| formula | space group | functional | result | observed |
|---|---|---|---|---|
| Mo2Se3S | P3m1 | r²SCAN+rVV10 | number of electrons in occupied 4d states per Mo atom 5.2; band center ε_4d − E_VBM of occupied Mo states -3.20 eV; number of electrons in occupied 4p states per Se atom 4.2; band center ε_4p − E_VBM of occupied Se states -3.60 eV; number of electrons in occupied 3p states per S atom 4.3; band center ε_3p − E_VBM of occupied S states -3.89 eV | - |
| La3Au2Ge2 | C2/m | r²SCAN | shear elastic modulus 25.0 GPa; Young's modulus (Y) 67.0 GPa; negative ratio of transverse to axial strain 0.34; D_calc 8.58 g cm⁻³; modulus of hydrostatic compression 67.0 GPa; universal anisotropic index 0.82 | - |
| Cs2H2F | C2/m | r²SCAN+rVV10 shifted to the HSE06 gap | n∞ 1.61; clamped-ion dielectric permittivity ε(∞) 2.59; RI at 589 nm 1.64; long-wavelength refractive-index anisotropy 0.029; optical birefringence at 589 nm 0.034; reciprocal dispersive power 22 | - |
| BiNbO4 | C2/c | HSE | calculated smallest direct gap 3.81 eV; calculated band gap in the presence of spin-orbit coupling 3.42 eV; calculated minimum direct band gap with spin-orbit coupling 3.49 eV | BiNbO4 (P-1): band gap 3.36 eV (powder, diffuse reflectance); BiNbO4 (phase not stated): band gap 2.6 eV |